BLYP gives GaCa (Cmcm, #63) a DOS within ~0.2 eV of E_F of 0.594 states/eV per atom and a Fermi-surface average of v_F of 4.510 10⁵ m/s.
rSCAN predicts that hexagonal Na3Sb (P63/mmc) has an electron effective mass of 0.11 mₑ.
DFT-PBEsol predicts that wurtzite AlN (P63mc) has a v_t (polycrystal) of 6.061 km s⁻¹ and a Debye temperature from elastic constants of 915.8 K. When it is measured, the transverse speed of sound is 6333 m/s, or 6.333 km/s (wurtzite) and the Debye temperature is 966 K (single crystal, from elastic constants, average of measured single-crystal elastic constants).
DFT-PBEsol gives rock salt calcium oxide (at 5 GPa) (remark: without LO-TO splitting) a highest optical phonon frequency at Γ of 303 cm-1. In the lab, CaO (Fm-3m) at ambient pressure shows a highest zone-centre phonon of 295 cm⁻¹ (infrared dielectric response).